{"formula": "InGaAlAs₃", "sg": "Imm2", "xc": "PET-OMat-S (machine-learned potential)", "cell volume per atom [Å³/atom]": 25.5}
{"formula": "Ga4TeSeS2", "sg": "P3m1", "xc": "PET-OMAD-S+D3(BJ) (machine-learned potential)", "min. optical phonon freq. at Γ (imag. as negative) [1/cm]": 29.81}
{"formula": "AgCuI₂", "sg": "P3m1", "xc": "LDA", "bulk modulus B [GPa]": 46}
{"formula": "Cu₅NiSn₂", "sg": "Amm2", "case": "at a pressure of 5 GPa", "xc": "GGA-PBEsol", "electronic DOS g(EF) [states/eV per atom]": 0.375}
{"formula": "Zn₃S₂Se", "sg": "C222", "xc": "MACE-MPA-0+D3(BJ) (machine-learned potential)", "shear modulus (VRH average) [GPa]": 34.09, "E_Hill [GPa]": 89.13, "νH": 0.307, "longitudinal wave velocity of the polycrystalline aggregate [km/s]": 4.934, "vt (polycrystal) [km/s]": 2.603, "Debye temperature from elastic constants [K]": 326.7}
{"formula": "In₃BN₄", "sg": "P3m1", "xc": "GGA-PBEsol", "cell volume per atom [Å³/atom]": 13.1}
{"formula": "hexagonal close-packed palladium", "case": "at a pressure of 4.5 GPa", "xc": "GGA-PBEsol", "density of states N(E) averaged over approximately EF ± 0.2 eV [states/eV per atom]": 2.323, "average electron speed at the Fermi level [10⁵ m/s]": 2.379}
{"formula": "rutile cobalt(II) fluoride", "xc": "GGA-PBEsol", "cell volume per atom [Å³/atom]": 11.3, "experiment": "volume = 11.68 Å³/atom (diffraction)"}